compound, symmetry, case, expt., functional, remark, result
CuNaS, P4/nmm, +3% biaxial strain parallel to (001), -, WC, doubtful: the gap is so narrow that the bands may be inverted, harmonic average of the effective mass of holes over crystal directions 0.261 m_e
Ag3Pd3Sn2, Pm, -, -, revPBE, -, electronic DOS in a window of about ±0.2 eV centered on the Fermi energy 0.343 states/eV per atom
Cd₂HfO₆Sn, R3, -, -, GGA-PBE, -, ΔEf -1.94 eV/atom
hexagonal PbPt, -, -1% biaxial strain parallel to (101̄0), "unstrained PbPt (NiAs type (B8), P63/mmc): a = 4.25, c = 5.46 Å", GGA-PBEsol, -, lattice constant c 5.411 angstrom; mass per unit volume 15.44 g/cc; avg. NN distance rNN 2.764 angstrom; min. Pt–1NN distance 2.705 angstrom; longest Pt bond length in the first coordination shell 2.831 angstrom; out-of-plane strain normal to (101̄0) 1.223 %
Ge₃SiTi₂, Cm, -, -, r²SCAN, -, mass per unit volume 5.342 g/cc; avg. NN distance rNN 2.452 angstrom; unit-cell parameter a 9.136 angstrom; cell length b 3.652 angstrom; lattice constant c 6.832 angstrom; β (conventional cell) 111.3 degrees
Ag₆Mo, Fm3̄m, -, -, MACE-MPA-0 (machine-learned potential), -, ΔEf 0.50 eV/atom
Ag₈AuIn₂Sb, Amm2, +0.8% biaxial strain parallel to (001), -, GGA-PBE, -, longest Sb bond length in the first coordination shell 3.259 angstrom; out-of-plane strain normal to (001) -0.996 %
NNbTa, Cm, -, -, r²SCAN, -, unit-cell parameter a 5.299 angstrom; cell length b 9.181 angstrom; lattice constant c 4.955 angstrom; mass per unit volume 11.90 g/cc; avg. NN distance rNN 2.152 angstrom; β (conventional cell) 90.01 degrees
zinc-blende CdS, F-43m, at 2 GPa, CdS (F-43m) at ambient pressure: volume = 24.81 Å³/atom (diffraction), Stillinger-Weber (force field), -, volume 24.1 Å³/atom
Y3Sc4N7, C2/m, C2/m order with 48% unlike pairs, -, r²SCAN, -, unit-cell parameter a 14.44 angstrom; cell length b 3.315 angstrom; lattice constant c 8.106 angstrom; mass per unit volume 5.022 g/cc; avg. NN distance rNN 2.280 angstrom; β (conventional cell) 111.9 degrees
AlGaN₂, P3m1, "P3m1 configuration, 38% heteroatomic pairs", -, SevenNet-0 (machine-learned potential), -, volume 11.2 Å³/atom
La₄LuO₁₂Sc₃, P1̄, "[010], [100] shear strain component = +4.5%", -, r²SCAN, -, ΔE vs. the undeformed cell 7.043 meV per atom; σ_shear 3.652 GPa
MnO₃Y, R3̄c, using the LaMnO₃ cell parameters, -, GGA-PBE, -, avg. NN distance rNN 2.085 angstrom; average Y-site bond length (3 nearest neighbors) 2.250 angstrom
CdSeTe₂Zn₂, P3m1, -, -, PET-MAD-S 1.6 (machine-learned potential), -, bulk modulus 45 GPa
Al₆Nb₄Si₃Zn₃, Pmm2, +2% biaxial strain parallel to (010), -, GGA-PBE, -, electronic DOS in a window of about ±0.4 eV centered on the Fermi energy 0.286 states/eV per atom
GeSc₂Te₄, -, "2D slab, uniaxial Δa/a0 = +2.4% at fixed transverse dimensions, with a the shortest lattice vector", -, GGA-PBEsol, -, E_vac − E_VBM 5.35 eV
orthorhombic CuSe, -, "+2.25% [001] uniaxial strain, lateral dimensions fixed", -, r²SCAN, -, avg. NN distance rNN 2.363 angstrom; min. Cu–1NN distance 2.285 angstrom; longest Cu bond length in the first coordination shell 2.505 angstrom
GeSiS4, I-4, -, -, RPBE, -, harmonic average of the effective mass of holes over crystal directions 1.617 m_e
F₆PtZn, R3̄m, -, -, GGA-PBE, -, "computed direct gap Eg,dir 2.733 eV"
cubic BaO₃Ti, Pm3̄m, +1.2% biaxial strain parallel to (001), "unstrained BaO3Ti (Pm-3m): band gap = 3.41 eV (thermal gap from high-temperature equilibrium conductivity (above 600 C), conductivity minimum vs PO2)", GW (G0W0@PBE), -, "computed direct gap Eg,dir 3.083 eV"
BN, P6̄m2, -, optical gap = 6.04 eV (deep-UV cryogenic micro-photoluminescence of the exciton), HSE, -, computed VBM–CBM gap 5.62 eV
Li₂NiO₄Zr, C2/m, -1.6% uniaxial strain parallel to [010], -, GGA-PBE, -, electron effective mass 2.42 m_e
MoO₃, -, "2D slab, -1% in-plane uniaxial strain perpendicular to the shortest lattice vector", -, GGA-PBE, -, ΔE vs. the undeformed cell 0.636 meV per atom; uniaxial membrane stress (negative in compression) -0.936 N/m
Cd₄S₂SeTe, Pmm2, "Pm configuration, 62% heteroatomic pairs", -, DFT-LDA, doubtful: it includes the strain energy of another functional's geometry, total energy with respect to the Pm configuration with 46% unlike-atom pairs 6.535 meV per atom
ScMn6Sn6, P6/mmm, spins alternating (0001) planes, "ScMn6Sn6 (P6/mmm): ordered moment = 2.19 μB (for Mn, 2 K, neutron diffraction)", LDA (VWN), -, electronic DOS in a window of about ±0.4 eV centered on the Fermi energy 0.820 states/eV per atom; largest on-site spin moment 2.138 μ_B
In₃N₄Sc, P4̄3m, using the Y₃ScN₄ cell parameters, -, HSE, -, "computed direct gap Eg,dir 1.441 eV"
Cd₅S₃SeTe, Imm2, at a pressure of 8 GPa, -, GGA-PBEsol, -, computed VBM–CBM gap 0.61 eV
S₃Se₅W₄, P3m1, -1% biaxial strain parallel to (0001), -, PET-MAD-S 1.6+D3(BJ) (machine-learned potential), -, ΔE vs. the undeformed cell 3.179 meV per atom; half-trace of the in-plane stress tensor (compression negative) -2.646 GPa
GaN₄Y₃, P4̄3m, -, -, GGA-PBE, -, volume 16.6 Å³/atom
GePd₂Si, P2₁, -1.6% biaxial strain parallel to (001), -, rev-vdW-DF2, -, electronic DOS in a window of about ±0.2 eV centered on the Fermi energy 0.289 states/eV per atom
Ge₂SiSn, P3m1, +1% biaxial strain parallel to (0001), -, DFT-LDA, -, volume 24.2 Å³/atom
MoSiC2, P3m1, P3m1 order with 12% unlike pairs, -, PET-MAD-S 1.6 (machine-learned potential), -, total energy with respect to the P3m1 configuration with 25% unlike-atom pairs -23.10 meV per atom